First-principles data

ordered Hf0.25Zr0.75SiS (space group I4mm, no. 107), neutral Si monovacancy, relative to the pure elements, supercell of 24 atoms by r2SCAN (remark: doubtful) -> formation enthalpy 2.08 eV
ordered Mg0.25Zn0.75Ge0.5Si0.5N2 (space group P1, no. 1) by PBEsol -> ΔH_mix relative to Zn2GeSiN4 (P21) and Mg2GeSiN4 (P21) -1.940 meV/atom
ordered In0.2Ga0.8Sb (space group R3m, no. 160) by SevenNet-l3i5 (machine-learned potential) -> V/N 31.1 Å^3/atom
HfZr2Se6 (space group C2/m, no. 12) by PBE+D3(BJ) -> V/N 24.3 Å^3/atom
BiSbSe2Te (space group R3m, no. 160), 2D sheet, 1L by PBE+D3(BJ) -> energy of cleavage 0.43 J/m^2
CdCl2 (space group R-3m, no. 166) by r2SCAN -> conduction-band effective mass 0.38 m_e
(110) FeCo3 surface (space group P4/mmm, no. 123), d_slab = 7.1 Å by PBE -> surface energy 2.45 J/m^2
ordered Cd0.5Mg0.5S0.5Se0.5 (space group R3m, no. 160), neutral H interstitial defect, relative to the pure elements, supercell of 28 atoms by MACE-MPA-0+D3(BJ) (machine-learned potential) -> formation enthalpy 1.17 eV
Co, (111) film, about 8 Å thick, with Ni for the outermost Co by LDA -> work function φ 5.32 eV
Cu6PtNi (space group P-6m2, no. 187) by EAM (force field) -> V/N 11.7 Å^3/atom
(001) Hf3C2N surface (space group Immm, no. 71), d_slab = 14.6 Å by PBEsol -> surface energy 4.28 J/m^2
TiAl2 (space group Cmmm), neutral Ti vacancy, 36-atom cell, Ti-rich by r2SCAN -> formation enthalpy 2.29 eV
Zn2Hg6SeSTe6 (space group R3m) by MACE-MPA-0 (machine-learned potential) -> V/N 33.0 Å^3/atom
IrCoNiSi6 (space group I4mm), (100) surface, 7.7 Å film by PBEsol -> near-Fermi-level density of states (DOS, window half-width ≈ 0.2 eV) 0.314 states/eV per atom
(100) ordered Mg0.6Zn0.4O surface (space group C2/m, no. 12), d_slab = 4.3 Å by PBEsol -> ionization potential 4.20 eV
TaB (space group Fm-3m, no. 225) by r2SCAN -> near-Fermi-level density of states (DOS, window half-width ≈ 0.4 eV) 0.176 states/eV per atom
(11-20) ordered In0.5Ga0.5N surface (space group P3m1, no. 156), d_slab = 5.0 Å by PBE+D3(BJ) -> ionization potential 5.13 eV
SnBiSbTe4 (space group R3m, no. 160), Zn on the Bi site, 1 out of 4 by PET-OMat-S (machine-learned potential) (remark: doubtful: it includes the strain energy of another functional's geometry) -> substitutional energy 0.11 eV
B3 TiC, neutral C monovacancy, supercell of 32 atoms, under titanium-rich conditions by LDA -> formation enthalpy 0.38 eV
diamond-cubic Ge (space group Fd-3m, no. 227) by PBEsol -> incompressibility 68 GPa [observed: bulk modulus 75 GPa (diamond, single crystal, adiabatic)]
Li2AgSn (space group F-43m, no. 216), neutral Ag monovacancy, 32-atom host supercell by SCAN -> near-Fermi-level density of states (DOS, window half-width ≈ 0.4 eV) 0.284 states/eV per atom
Mg4Zn2CdO7 (space group C2/m, no. 12) by r²SCAN+rVV10 -> V/N 10.0 Å^3/atom
A15 Nb3Ge (space group Pm-3n, no. 223) by PET-OMAD-S (machine-learned potential) -> V/N 16.7 Å^3/atom [observed: volume 17.25 Å³/atom (diffraction)]
(100) VWN2 surface (space group Imm2, no. 44), d_slab = 8.5 Å by PBE -> near-Fermi-level density of states (DOS, window half-width ≈ 0.2 eV) 0.443 states/eV per atom
TaW2HfSe8 (space group P-6m2), P substituting for Se (site 2 of 4), 12.5% P by PBE+D3(BJ) -> unit cell dimension a 3.343 Å, c-axis lattice parameter 25.55 Å, average bond length at the dopant site (3 nearest neighbors) 2.647 Å, change in average atomic volume -2.819 %
ordered HfS0.5Se0.5Te (space group P3m1, no. 156), neutral Hf monovacancy (3-fold site), relative to the pure elements, supercell of 24 atoms by rev-vdW-DF2 -> formation enthalpy 4.43 eV
Al3PAs2 (space group Imm2), (010) surface, 12.0 Å film by LAK (remark: doubtful: it includes the strain energy of another functional's geometry) -> surface energy 0.90 J/m^2
ordered GeS0.25Te0.25Se0.5 (space group Pm, no. 6) by LDA -> hole effective mass m_h* harmonically averaged over directions 0.357 m_e
Cr2ICl5, sheet by revPBE -> net spin moment 0.75 μB/atom
(11-20) trigonal Y2O2S surface, d_slab = 5.6 Å by vdW-DF-cx (remark: doubtful: it includes the strain energy of another functional's geometry) -> surface energy 1.56 J/m^2
(001) theta-Al2O3 surface, d_slab = 22.0 Å by r2SCAN -> surface energy 1.73 J/m^2 [observed: Al2O3 (phase not stated): mean surface energy 0.9 J/m²]
ordered Sn0.5Si0.5O2 (space group C222_1, no. 20) by PBEsol -> V/N 16.3 Å^3/atom